Calculated properties

According to r2SCAN meta-GGA, rhombohedral SrCuZnGa (No. 160) (remark: doubtful) has an ωp ∥ c of 3.270 eV and a c-axis resistivity–mean free path product of 27.78 10⁻¹⁶ Ω m².

At the DFT (PBEsol) level, orthorhombic Sc₂CoIn (No. 65) (remark: doubtful: the k-mesh, or the interpolation on it, may be too coarse) shows a cell parameter a of 4.408 Å, a b lattice parameter of 4.409 Å, a lattice parameter c of 7.502 Å and an average distance between In and its 12 nearest neighbours of 3.133 Å.

According to HSE06+D3, trigonal Ca₂Al₂Se₅ (No. 164) has a cell parameter a of 4.007 Å, a lattice parameter c of 16.84 Å, a density of 3.751 g/cm^3 and a mean nearest-neighbour (NN) spacing of 2.526 Å.

At the r2SCAN meta-GGA level, monoclinic MoW₂Mn₆Pt₃ (No. 12) (remark: doubtful) shows a magnetic moment of 1.0 μB per atom.

At the PET-OMat-S (machine-learned potential) level, tetragonal Ba₄Hf₃O₁₀ (No. 139) ([100], [001] shear strain component = +2.25%) shows a frequency of the lowest Γ-point optical mode (negative values denote imaginary frequencies) of 52.48 cm⁻¹.

According to DFT (PBEsol), rhombohedral MgCdHg₃Te₅ (No. 160) (remark: without LO-TO splitting) has a maximum zone-center phonon frequency (no LO-TO splitting) of 252 cm⁻¹.

At the DFT (PBEsol) level, zinc-blende CdSe shows a mean atomic volume of 28 A^3/atom. In the lab, CdSe (P63mc) shows a volume of 28.05 Å³/atom (diffraction).

According to r²SCAN+SOC, BaSr3Cl4Br4 (I4mm) has a mean atomic volume of 32 A^3/atom.

According to DFT (PBEsol), trigonal Rh₃Zn₂Sb (No. 164) (uniaxially strained by +3% along [11-20], zero transverse strain) has a frequency of the lowest Γ-point optical mode (negative values denote imaginary frequencies) of 91.79 cm⁻¹.

According to r²SCAN+rVV10, cubic Ti₃Si (No. 223) has a mean atomic volume of 15 A^3/atom.

According to DFT (PBEsol), LaEr2Tl (P4/mmm) (remark: doubtful) has a ΔHf of -0.3 eV per atom.

At the rev-vdW-DF2 level, Cu2Al2SeS3 (C2) (remark: doubtful: it includes the strain energy of another functional's geometry) shows a ΔHf of -0.9 eV per atom.

At the DFT (PBEsol) level, hexagonal CaZnSi (No. 194) shows a ΔHf of -0.5 eV per atom.

At the DFT (PBEsol) level, hexagonal NbVP (No. 189) (remark: without LO-TO splitting) shows a maximum zone-center phonon frequency (no LO-TO splitting) of 466 cm⁻¹.

At the SevenNet-0 (machine-learned potential) level, monoclinic Ag₂CdSiSSe₃ (No. 8) (+2% isotropic strain within the (001) plane) (remark: without LO-TO splitting) shows a maximum zone-center phonon frequency (no LO-TO splitting) of 432 cm⁻¹.

At the PET-OMAD-S+D3(BJ) (machine-learned potential) level, orthorhombic HRhS₂ (No. 31) (+2% isotropic strain within the (010) plane) (remark: doubtful: it relaxed to a cell whose proportions differ from the given one's by over 8%; without LO-TO splitting) shows a maximum zone-center phonon frequency (no LO-TO splitting) of 2468 cm⁻¹.